DFT results

orthorhombic perovskite LaGaO3 by DFT (r2SCAN) → mean atomic volume 11.8 Å3/atom [measured: volume 11.74 Å³/atom (diffraction)]